| Compound | Symmetry | System | Theory | ρ<sub>ab</sub> (phonon-limited, 300 K) [μΩ cm] | ρ<sub>c</sub> (phonon-limited, 300 K) [μΩ cm] | λ<sub>e</sub>-ph | Electronic MFP λ<sub>e</sub> (T = 300 K) [nm] | observed |
|---|---|---|---|---|---|---|---|---|
| ordered Ta<sub>0.5</sub>Nb<sub>0.5</sub> | P4/nmm, tetragonal | keeping the TaMo lattice | PBEsol | 13.62 | 12.86 | 0.982 | 3.557 | unstrained Ta0.5Nb0.5 (alloy, Im-3m): resistivity = 16.66 μΩ cm (300 K, drawn wire); unstrained TaNb (alloy, Im-3m): electron–phonon coupling constant = 0.708 (by McMillan's formula) |
| Lu | P63/mmc | - | PBEsol | 53.07 | 24.56 | 0.572 | 2.703 | resistivity = 76.6 μΩ cm (in the basal plane, 295 K, handbook value), resistivity = 34.7 μΩ cm (along c, 295 K, handbook value), electron–phonon coupling constant = 0.31 |